Simulation summary

formula  space group  theory  volume [Å³/atom]  experiment
NaCrSe2  Fd-3m  DFT (r2SCAN)  20.4  NaCrSe2 (R-3m): volume = 20.34 Å³/atom (4 K, diffraction)